Computed values

PBEsol, Reuss's bound at 300 K run on Mo2Th2C3 [C2/m, #12] finished: PBEsol-calculated K_Reuss at 300 K = 168.4 GPa
PBEsol, Reuss's bound at 300 K run on Ba3K6P4 [R3m, #160] finished: PBEsol-calculated K_Reuss at 300 K = 20.6 GPa
PBEsol, Reuss's bound at 300 K run on Th3P4-type La3S4 finished: PBEsol-calculated K_Reuss at 300 K = 79.6 GPa [expt.: bulk modulus = 74 GPa]
PBEsol, Reuss's bound at 300 K run on OsRuZr4Si4 [Cm, #8] finished: PBEsol-calculated K_Reuss at 300 K = 170.2 GPa
PBEsol, Reuss's bound at 300 K run on tin triphosphide (SnP3) [R-3m, #166] finished: PBEsol-calculated K_Reuss at 300 K = 43.9 GPa
PBEsol, Reuss's bound at 300 K run on TaTc [Pm-3m] finished: PBEsol-calculated K_Reuss at 300 K = 273 GPa
PBEsol, Reuss's bound at 300 K run on TlAg3Ca3P2 [P-62m, #189] finished: PBEsol-calculated K_Reuss at 300 K = 64 GPa
PBEsol, Reuss's bound at 300 K run on Nb2Zr3Si3C [P6_3/mcm, #193] finished: PBEsol-calculated K_Reuss at 300 K = 177 GPa
PBEsol, Reuss's bound at 300 K run on IrY3 [Pnma, #62] finished: PBEsol-calculated K_Reuss at 300 K = 62.6 GPa
PBEsol, Reuss's bound at 300 K run on Al6Zn2YP8 [P3m1, #156] finished: PBEsol-calculated K_Reuss at 300 K = 85.8 GPa
PBEsol, Reuss's bound at 300 K run on Zn2HoLa [Fm-3m, #225] finished: PBEsol-calculated K_Reuss at 300 K = 57 GPa
PBEsol, Reuss's bound at 300 K run on Pb4Tm2NaK [P4/mmm, #123] finished: PBEsol-calculated K_Reuss at 300 K = 31 GPa
PBEsol, Reuss's bound at 300 K run on Re2H [P-3m1, #164] finished: PBEsol-calculated K_Reuss at 300 K = 361 GPa
PBEsol, Reuss's bound at 300 K run on Sn4Zr5 [P6_3/mcm, #193] finished: PBEsol-calculated K_Reuss at 300 K = 110.6 GPa
PBEsol, Reuss's bound at 300 K run on Yb2La2Sb3 [I-4, #82] finished: PBEsol-calculated K_Reuss at 300 K = 50.5 GPa
PBEsol, Reuss's bound at 300 K run on rock salt lanthanum monotelluride finished: PBEsol-calculated K_Reuss at 300 K = 59 GPa [expt.: bulk modulus = 60.6 GPa]
PBEsol, Reuss's bound at 300 K run on Re6NdSi2 [I4/mmm, #139] finished: PBEsol-calculated K_Reuss at 300 K = 224 GPa
PBEsol, Reuss's bound at 300 K run on PdWP8 [P-31c, #163] finished: PBEsol-calculated K_Reuss at 300 K = 154.8 GPa
PBEsol, Reuss's bound at 300 K run on OsCaSi3 [I4mm, #107] finished: PBEsol-calculated K_Reuss at 300 K = 107.2 GPa
PBEsol, Reuss's bound at 300 K run on Be4B [P4/nmm] finished: PBEsol-calculated K_Reuss at 300 K = 132 GPa [expt.: bulk modulus = 132 GPa (ceramic, contains BeO and BeB2 impurities, some porosity)]
PBEsol, Reuss's bound at 300 K run on Sn3Zr5N [P6_3/mcm, #193] finished: PBEsol-calculated K_Reuss at 300 K = 124.4 GPa
PBEsol, Reuss's bound at 300 K run on DyRhBi [Pnma] finished: PBEsol-calculated K_Reuss at 300 K = 101.8 GPa
PBEsol, Reuss's bound at 300 K run on BaK4P2 [R3m, #160] finished: PBEsol-calculated K_Reuss at 300 K = 18 GPa
PBEsol, Reuss's bound at 300 K run on ScReAl [Imma] finished: PBEsol-calculated K_Reuss at 300 K = 151.9 GPa
PBEsol, Reuss's bound at 300 K run on ZnHg2Tm [Fm-3m, #225] finished: PBEsol-calculated K_Reuss at 300 K = 75.5 GPa
PBEsol, Reuss's bound at 300 K run on Th5BBi3 [P6_3/mcm, #193] finished: PBEsol-calculated K_Reuss at 300 K = 80.6 GPa
PBEsol, Reuss's bound at 300 K run on Ga3Si5P2 [R3m, #160] finished: PBEsol-calculated K_Reuss at 300 K = 82.4 GPa
PBEsol, Reuss's bound at 300 K run on CuLaSi [P6_3/mmc, #194] finished: PBEsol-calculated K_Reuss at 300 K = 84.9 GPa
PBEsol, Reuss's bound at 300 K run on rock salt lanthanum monoantimonide finished: PBEsol-calculated K_Reuss at 300 K = 55 GPa [expt.: bulk modulus = 71.5 GPa (powder, high-pressure X-ray diffraction)]
PBEsol, Reuss's bound at 300 K run on Tl12CaSr3 [Im-3m, #229] finished: PBEsol-calculated K_Reuss at 300 K = 31.6 GPa
PBEsol, Reuss's bound at 300 K run on HgRhSrH [P-6m2, #187] finished: PBEsol-calculated K_Reuss at 300 K = 73.8 GPa
PBEsol, Reuss's bound at 300 K run on BeIr3Zr3P2 [P-62m, #189] finished: PBEsol-calculated K_Reuss at 300 K = 223 GPa